DFT results

Within PBEsol, Cu$_6$TaTe$_8$V in P$\bar{4}$m2, #115 (+3% biaxial strain in the (110) plane) is found to have a volume of 25.8 Å^3/atom.
Within r2SCAN, AgZnZr in P$\bar{6}$2m, #189 is found to have a volume of 18.3 Å^3/atom.
tellurobismuthite (bismuth telluride) was studied in rVV10, where its volume equals 36.1 Å^3/atom. In the lab, it shows a volume of 33.87 Å³/atom (diffraction).
Within PET-OMat-S (machine-learned potential), CoNi$_4$ in Immm, #71 is found to have a volume of 10.8 Å^3/atom.
Within r2SCAN, BaCu$_2$InS$_4$ in I$\bar{4}$2m, #121 is found to have a volume of 22.3 Å^3/atom.
Within PBEsol, AlGa$_2$N$_2$P in P3m1, #156 is found to have a volume of 13.6 Å^3/atom.
Within PET-OMAD-S (machine-learned potential), Sb$_4$Zr$_5$ in P6$_3$/mcm, #193 (-3% biaxial strain in the (11-20) plane) is found to have a volume of 20.7 Å^3/atom.
Ba$_4$Bi$_2$S in I4/mmm, #139 (at 1.5 GPa) was studied in SG4, where its volume equals 41.1 Å^3/atom.